LiDyO2 (space group Pnma) | r2SCAN0 (remark: without LO-TO splitting) | ω_max(Γ): 700 cm^-1
KPbIO6 (space group P312) | HSE06 (remark: without LO-TO splitting) | ω_max(Γ): 706 cm^-1
clinoenstatite-type MgGeO3 | r2SCAN (remark: without LO-TO splitting) | ω_max(Γ): 858 cm^-1 [experimental value: highest zone-centre phonon 859 cm⁻¹ (powder, micro-Raman spectroscopy)]
Ba3ZnTiWO9 (space group P63mc) | r2SCANh (remark: without LO-TO splitting) | ω_max(Γ): 845 cm^-1